Calculated properties

Compound, Space group, System, Theory, Remark, Total magnetic moment per atom [Bohr magnetons per atom], expt.
magnetite (Fe3O4), Fd-3m, at 20 GPa, r2SCAN+rVV10, "doubtful: the run may have ended in a false, metastable or unconverged electronic or spin state", 2.0, "Fe3O4 (inverse spinel, Fd-3m) at ambient pressure: saturation moment per atom = 0.586 μB (low temperature)"
VRuAuZn, F-43m, -, HSE06, -, 0.5, -
Hf2MnVPt4 intermetallic, "Cmmm, no. 65", -, BLYP+SOC, -, 0.6, -
CrCl3 (chromium chloride), "R-3c, no. 167", fixed MoCl3 cell, mTASK, -, 0.0, "unstrained CrCl3 (R-3): saturation moment per atom = 0.72 μB (in a saturating field, magnetometry)"
FePb, P6/mmm, -, TM, -, 1.2, -
Zr2Co2Ag intermetallic, "Immm, no. 71", -, TM, -, 0.2, -
MnCoNiIn intermetallic, "F-43m, no. 216", -, LDA, -, 1.2, -
MnCo2Pb3, Cmmm, -, r2SCAN, -, 1.2, -
GdIr2Ga2, I4/mmm, -, PBEsol+SOC, -, 1.4, -
VCl3 (vanadium chloride), "R-3c, no. 167", -, PBEsol+SOC, -, 0.5, -
Gd3O12Sc3Te, "R3, no. 146", -, PBEsol+SOC, -, 1.1, -
FeRh3Al2 intermetallic, "P4/mmm, no. 123", -, PBEsol, -, 0.7, -
ordered Hf0.5Zr0.5Mn2, "F-43m, no. 216", +0.5% [110] uniaxial strain, AM05, -, 0.5, -
TaPd2Ni intermetallic, "P4/mmm, no. 123", "-3.6% (001) biaxial strain, out-of-plane dimension fixed", LDA, -, 0.0, -
Cu2Co2PtNi intermetallic, "P4/mmm, no. 123", -, HLE17, -, 0.7, -
V2Ag3Au5 intermetallic, "Amm2, no. 38", -, BEEF-vdW, -, 0.4, -
PtNi intermetallic, "R-3m, no. 166", -, LDA+SOC, -, 0.4, "Ni0.5Pt0.5 (alloy, Fm-3m): saturation moment per atom = 0.22 μB (average moment per atom)"
Bi2BrO4Tm, "P4/mmm, no. 123", biaxially strained by -0.75% in the (001) plane, HSE06, -, 0.2, -
Mg2NiO3 (magnesium nickel oxide), "P-3m1, no. 164", -, r2SCAN+rVV10, -, 0.3, -
F2NiO2Sr2, "I4/mmm, no. 139", -, MS-B86bl, -, 0.1, -
Sr2Li2CoO2S2, I4/mmm, -0.75% uniaxial strain along [001], OFR2, -, 0.2, -
LiCo2Si (lithium cobalt silicide), "Fm-3m, no. 225", fixed MnCo2Si cell, r2SCAN-L, -, 0.0, -
Ti3Zn2Cd intermetallic, "Cmmm, no. 65", -, LDA, -, 0.0, -
CrPt2Pd, P4/mmm, -, HSE12, -, 0.7, -
CoNiZnSn intermetallic, "F-43m, no. 216", -, HSE06, -, 0.4, -
Nd2Ir3Pt intermetallic, "R-3m, no. 166", -, LDA, -, 1.1, -
CrSnO2 (chromium tin oxide), "P6_3/mmc, no. 194", "+1.5% (11-20) biaxial strain, out-of-plane dimension fixed", PBEsol, -, 0.7, -
B20-type GeMn, -, -, LDA, -, 1.1, "saturation moment per atom = 0.95 μB (B20, in a saturating field, 5 K, approximate; field-induced technical saturation above about 13 T, helimagnet, magnetization curves)"
FeNbF6 (iron niobium fluoride), "Fm-3m, no. 225", biaxially strained by -0.5% in the (001) plane, LDA, -, 0.4, -
Sc2CoIn, P4/mmm, "-1.5% biaxial strain in the (100) plane, other dimensions held", WC, -, 0.2, -
MnPd2Pb, Fm-3m, on the lattice of MnPd2Sn, LDA, -, 1.0, -
Mg2Sc2MoWO8, C2/m, -, vdW-DF2, "not the ground state; doubtful: the run may have ended in a false, metastable or unconverged electronic or spin state", 0.0, -